First-principles data

HSE06 hybrid DFT gives Ba4Mg2P3Cl3 in C2/m a calculated band gap Eg of 0.68 eV.
DFT-LDA gives Al3P2As in Imm2 a calculated band gap Eg of 1.31 eV.
r2SCAN+rVV10 gives HInO2(100) in Pmn2_1 (16.7 Å film) a calculated band gap Eg of 2.26 eV. Measurements on HInO2 (Pmn21) find an optical gap of 3.7 eV (at an unstated temperature, by diffuse reflectance, on a powder).
HSE06 hybrid DFT predicts that an isolated sheet of ScGeBiTe4 in R3m (1 layer) has a calculated band gap Eg of 1.26 eV.
GGA-PBEsol gives CaZn2AsSb in P3m1 a calculated band gap Eg of 0.00 eV.
GGA-PBEsol gives Mn3CrTe4(10-10) in P-3m1 (7.1 Å film) (remark: not the ground state) a calculated band gap Eg of 0.00 eV.
GGA-PBE predicts that CuPtCo(11-20) in P3m1 (5.3 Å film) has a calculated band gap Eg of 0.00 eV.
HSE06@PBE gives an isolated sheet of GaInSeTe in Cm (2 layers) a calculated band gap Eg of 1.23 eV.